crystal	symmetry	case	theory	remark	result	measured
ordered W0.5Mo0.5SSe	#6	Mo-site Ta (site 2 of 2), 1 in every 4 substituted	HSE03	doubtful	calculated largest spacing between adjacent energy levels near the Fermi level 0.842 eV; total spin moment ms of the cell 0.250 μ_B; maximum spin magnetic moment on a single atom 0.045 μ_B	W0.5Mo0.5SSe (alloy, P63/mmc): optical gap = 1.74 eV (nanostructure, UV-Vis absorbance)
GeSb2Se4	R3m	-	HSE06@PBE	-	calculated largest spacing between adjacent energy levels near the Fermi level 0.458 eV; calculated E_gap (HOMO-LUMO) 0.458 eV	-
Mg3ZnO4	Cmmm	neutral Zn-on-Mg antisite (site 2 of 2), 32-atom cell	DFT (LDA)	-	calculated largest spacing between adjacent energy levels near the Fermi level 3.159 eV; calculated E_gap (HOMO-LUMO) 3.159 eV	-
ordered Hf0.75Zr0.25O2	#121	neutral Zr-on-Hf antisite defect (site 1 of 2), simulation box of 24 atoms	DFT-PBE	-	calculated largest spacing between adjacent energy levels near the Fermi level 4.418 eV; calculated E_gap (HOMO-LUMO) 4.418 eV	-
Bi2O2Se	#139	O-site F, 1 in every 10 substituted	DFT-PBE	-	calculated largest spacing between adjacent energy levels near the Fermi level 0.260 eV; calculated E_gap (HOMO-LUMO) 0.000 eV	-
MgCd2ZnS4	P3m1	neutral Cd-on-Zn antisite, under +0.5% of biaxial strain in the (0001) plane, 32-atom cell	mBJ	-	calculated largest spacing between adjacent energy levels near the Fermi level 3.131 eV; calculated E_gap (HOMO-LUMO) 3.131 eV	-
ordered In0.5Al1.5O3	#146	-	MS2	-	calculated largest spacing between adjacent energy levels near the Fermi level 3.825 eV; calculated E_gap (HOMO-LUMO) 3.825 eV	-
ordered CdS0.5Se0.5	#156	-	DFT (r2SCAN)	-	calculated largest spacing between adjacent energy levels near the Fermi level 1.200 eV; calculated E_gap (HOMO-LUMO) 1.200 eV	-
ordered Sc0.5Al0.5N	#31	-	DFT-PBEsol	-	calculated largest spacing between adjacent energy levels near the Fermi level 2.366 eV; calculated E_gap (HOMO-LUMO) 2.366 eV	-
ordered Sc0.25In0.25Al0.5N	#82	-	B3LYP	-	calculated largest spacing between adjacent energy levels near the Fermi level 4.270 eV; calculated E_gap (HOMO-LUMO) 4.270 eV	-
SnHfS4	#164	Sn-site In, 1 in every 4 substituted	HSEsol	doubtful: the moment doesn't fit the electron count, so bands are partly filled on this k-mesh	calculated largest spacing between adjacent energy levels near the Fermi level 1.343 eV; calculated E_gap (HOMO-LUMO) 0.000 eV; total spin moment ms of the cell 0.500 μ_B; maximum spin magnetic moment on a single atom 0.070 μ_B	-
ordered Hf0.25Zr0.75S2	#1	-	DFT (r2SCAN)	-	calculated largest spacing between adjacent energy levels near the Fermi level 1.205 eV; calculated E_gap (HOMO-LUMO) 1.205 eV	-
Al2CTe	#160	-	hybrid DFT (HSE06)	-	calculated largest spacing between adjacent energy levels near the Fermi level 0.445 eV; calculated E_gap (HOMO-LUMO) 0.445 eV	-
ordered Mg0.5Zn0.5O	#156	with -1.5% equibiaxial strain applied parallel to (0001)	WC	-	calculated largest spacing between adjacent energy levels near the Fermi level 1.710 eV; calculated E_gap (HOMO-LUMO) 1.710 eV	Mg0.5Zn0.5O (alloy): band gap = 4.5 eV (film, metastable solid solution)
α-MgSO4	-	Mg-site Cu, Cu doping level: 16.7%	DFT-PBE	-	calculated largest spacing between adjacent energy levels near the Fermi level 4.297 eV; calculated E_gap (HOMO-LUMO) 0.367 eV	-
Sn2S3Se	Cm	Cl substituting for S (site 5 of 6), 8.33% Cl	r2SCAN+rVV10	-	calculated largest spacing between adjacent energy levels near the Fermi level 1.130 eV; calculated E_gap (HOMO-LUMO) 0.000 eV	-